DFT results

HSEsol run on monoclinic Ti7Nb3 (C2/m), (010) surface, 9.2 Å film finished: computed bandgap energy = 0.00 eV; vs observed: bulk Ti7Nb3 (phase not stated): band gap 0 eV (a metal, no gap)
DFT-PBEsol run on tetragonal WRh2 (I41/amd), (101) surface, 7.6 Å film finished: specific surface energy = 3.36 J m-2
DFT-HSE06 run on tetragonal Al2GeTe (I-42d) finished: unit cell dimension a = 5.984 angstrom, c lattice constant = 11.98 angstrom, volumetric mass density = 3.937 g/cm^3, avg. NN distance rNN = 2.528 angstrom, smallest interatomic separation = 2.456 angstrom
PET-OMat-S (machine-learned potential) run on PbCl2-type CaF2, gadolinium on the calcium site, 1 in 8 finished: ΔE_sub = 1.63 eV
HISS+SOC run on monoclinic Pb2HgS3 (C2/m), (100) surface, 12.0 Å film finished: E_vac − E_VBM = 5.34 eV
DFT-r2SCAN run on hexagonal CsY2TlSe4 (P-6m2) finished: ΔEf = -1.83 eV/atom
DFT-r2SCAN run on HgZn3Te4 (Cm) finished: electron band mass = 0.08 mₑ
DFT-r2SCAN run on orthorhombic Sr2Mg5In3 (C222), barium on the strontium site, 1 in 6 finished: ΔE_sub = -0.12 eV
DFT-HSE06 run on triclinic In2PbCl2Br2 (P-1) finished: computed widest band gap in the vicinity of the Fermi level = 2.476 eV, computed HOMO-LUMO gap = 2.476 eV
DFT-HSE06 run on orthorhombic MgZn2Te3 (C2221), (110) surface, 5.9 Å film finished: avg. NN distance rNN = 2.630 angstrom, distance between the top and bottom atomic planes of the slab = 4.892 angstrom, smallest interatomic separation = 2.588 angstrom
sX-LDA run on rhombohedral CsAcSSe (R3m), (11-20) surface, 4.5 Å film finished: computed bandgap energy = 2.71 eV
mBJ run on α-PbO2-type SnO2 finished: computed widest band gap in the vicinity of the Fermi level = 3.264 eV, computed HOMO-LUMO gap = 3.264 eV; vs observed: SnO2 (Pbcn): band gap 3.74 eV (film, optical transmission)
SevenNet-0 (machine-learned potential) run on tetragonal La6Sn3O2 (I4/mmm), (101) surface, 4.8 Å film finished: specific surface energy = 0.61 J m-2
DFT (LDA) run on monoclinic NaAlSe2 (C2/m), neutral selenium-on-sodium antisite, 48-atom cell finished: computed widest band gap in the vicinity of the Fermi level = 1.649 eV, computed HOMO-LUMO gap = 0.259 eV
BLYP run on tetragonal Mn2Pd3 (I4/mmm), (001) surface, 15.5 Å film (remark: not the ground state) finished: workfunction = 4.31 eV
DFT-r2SCAN run on monoclinic Al8PAs5Sb2 (Cm), neutral arsenic-on-aluminum antisite (site 8 of 8), 48-atom cell finished: computed widest band gap in the vicinity of the Fermi level = 0.467 eV, computed HOMO-LUMO gap = 0.467 eV
DFT-PBEsol run on orthorhombic La3AgN (Cmcm), neutral lanthanum vacancy (14-fold site), 30-atom cell finished: electronic density of states near the Fermi level (within about 0.4 eV) = 0.938 states/eV per atom
DFT-HSE06 run on cubic Rb2LiAlH6 (Fm-3m), (110) surface, 11.3 Å film finished: computed minimum direct band gap = 3.187 eV
sX-LDA run on tetragonal Sr2SnO4 (P42/ncm), iridium on the tin site, 1 in 4 finished: computed widest band gap in the vicinity of the Fermi level = 1.558 eV, computed HOMO-LUMO gap = 1.558 eV, total magnetization of the cell = 1 Bohr magnetons, largest local magnetic moment (spin contribution) = 0.748 Bohr magnetons; vs observed: undoped Sr2SnO4 (Cmce): optical gap 4.6 eV (roughly, at an unstated temperature, by optical absorption)
DFT-PBEsol run on orthorhombic Sr2Cu3ZnSn4 (C222), aluminum on the tin site (site 1 of 3), 1 in 12 finished: ΔE_sub = 0.17 eV
DFT-HSE06 run on MnFe3Ni (R3m), (11-20) surface, 4.8 Å film finished: electronic density of states near the Fermi level (within about 0.2 eV) = 0.236 states/eV per atom, spin polarisation in the vicinity of the Fermi level = -3.74 %, largest local magnetic moment (spin contribution) = 3.995 Bohr magnetons
HISS run on cubic CaRhCu4 (F-43m) finished: electronic density of states near the Fermi level (within about 0.4 eV) = 0.278 states/eV per atom
DFT-r2SCAN run on orthorhombic Mg6Pt8ZnCd (Cmmm) finished: volumetric mass density = 12.62 g/cm^3, avg. NN distance rNN = 2.726 angstrom, unit cell dimension a = 5.908 angstrom, b lattice parameter = 14.23 angstrom, c lattice constant = 5.898 angstrom, average distance from Zn to its 12 nearest neighbors = 2.793 angstrom
DFT-HSE06 run on monoclinic Sc2Te (C2/m), (100) surface, 7.5 Å film (remark: doubtful: it includes the strain energy of another functional's geometry) finished: specific surface energy = 0.61 J m-2
DFT-HSE06 run on GaAl4P2As3 (R3m), (11-20) surface, 4.0 Å film finished: conduction band minimum below the vacuum level = 3.51 eV
PET-OMat-S (machine-learned potential) run on monoclinic ordered Sn0.0625Ge0.1875Si0.75 (Cm), neutral silicon vacancy (site 3 of 12), 48-atom cell, from the pure elements finished: energy of formation = 3.28 eV
DFT-r2SCAN run on monoclinic ScAlNb2O8 (Cm), neutral oxygen vacancy (site 3 of 8), 36-atom cell finished: displacement d_max of the most displaced host atom = 0.246 angstrom
DFT-r2SCAN run on NaCl-type GaP finished: atomic volume = 16.7 Å³/atom; vs observed: GaP (F-43m): volume 20.24 Å³/atom (diffraction)
DFT-PBEsol run on monoclinic Ga2Si2O7 (C2/m), lead on the gallium site, 1 in 8 finished: total magnetization of the cell = 0.998 Bohr magnetons, largest local magnetic moment (spin contribution) = 0.194 Bohr magnetons
DFT-HSE06 run on orthorhombic Nb2Ru2CN (Imma) finished: S-wave velocity of the polycrystalline material = 4.454 km/s, Debye temperature (elastic) = 644.7 K
r²SCAN+SOC run on monoclinic Sc4BBrCl4 (C2/m), (010) surface, 5.3 Å film finished: computed bandgap energy = 0.00 eV
r²SCAN+D3(BJ) run on GaSF, neutral sulfur vacancy in a sheet, 48-atom cell (remark: doubtful) finished: conduction band minimum below the vacuum level = 4.31 eV